Computed values

[DFT-LDA] perovskite sodium manganese trifluoride: elastic modulus C33 = 103 GPa, elastic modulus C44 = 20.3 GPa, elastic modulus C66 = 27.8 GPa
[r²SCAN0] B1 rubidium iodide: polycrystalline shear modulus G = 5.58 GPa, E (polycrystalline average) = 14.3 GPa, aggregate Poisson's ratio = 0.285, elastic modulus C11 = 27.7 GPa, elastic modulus C12 = 2.8 GPa, elastic modulus C13 = 2.8 GPa; vs expt.: shear modulus 5.03 GPa (NaCl structure, polycrystal, 298 K, Voigt-Reuss-Hill average of single-crystal constants, from single-crystal elastic constants), Young's modulus 13 GPa (polycrystal, 298 K), Poisson's ratio 0.304 (NaCl structure, polycrystal, 298 K, Voigt-Reuss-Hill average of single-crystal constants, from single-crystal elastic constants), C11 25.6 GPa (single crystal, 298 K, adiabatic), C12 3.75 GPa (rock salt, single crystal)
[BEEF-vdW] NaV2O4 (space group C2/c, no. 15): formation energy = -2.25 eV/atom
[r²SCAN-L] molybdenum pentafluoride (space group C2/m, no. 12): mean atomic volume = 14.5 Å³/atom; vs expt.: volume 14.65 Å³/atom (diffraction)